## BaNCSCl [P21/m, #11]
MACE-MPA-0 (machine-learned potential) results
volume: 24.9 Å³ per atom
lab value: volume = 23.32 Å³/atom (diffraction)